CuO8P2Zn2 (No. 2) by PBEsol+DMFT -> largest screened d-shell local moment in the paramagnetic phase 0.871 μ_B, largest instantaneous d-shell moment m_inst 0.942 μ_B
VMo2 (I4/mmm), neutral H interstitial, 27-atom cell by r2SCAN+SOC -> density of states N(E) averaged over approximately E_F ± 0.4 eV 0.514 states/eV per atom
Al2GaLi3S6 (No. 8) by SevenNet-l3i5 (machine-learned potential) -> bulk modulus 58 GPa
(10-10) CuIn3Ir2Mg3 surface (No. 189), 19.8 Å thin film by TM (remark: doubtful) -> density of states N(E) averaged over approximately E_F ± 0.2 eV 0.415 states/eV per atom
Ga2Te5 (I4/m) by WC -> computed widest band gap in the vicinity of the Fermi level 0.969 eV, computed energy of the lowest unoccupied state relative to the highest occupied state 0.969 eV; vs lab value: Ga2Te5 (I4/m): smallest direct gap = 1.36 eV (film, optical absorption corrected for scattering)
Cd5HgS4Te2 (No. 1), neutral mercury-on-tellurium antisite (next to 3 Cd and 1 Hg), simulation box of 24 atoms by r2SCAN+SOC -> computed widest band gap in the vicinity of the Fermi level 0.508 eV, computed energy of the lowest unoccupied state relative to the highest occupied state 0.508 eV
CdHg2S2Se (No. 5), neutral copper interstitial, 24-atom supercell, referenced to the pure elements by vdW-DF-cx (remark: doubtful: it includes the strain energy of another functional's geometry) -> E_form 1.08 eV
CdHg4S2Se3 (No. 1) by DFT-HSE06 (remark: doubtful: it includes the strain energy of another functional's geometry) -> ΔE_mix vs. I-4 CdHg4Se5 and I-4 CdHg4S5 5.470 meV/atom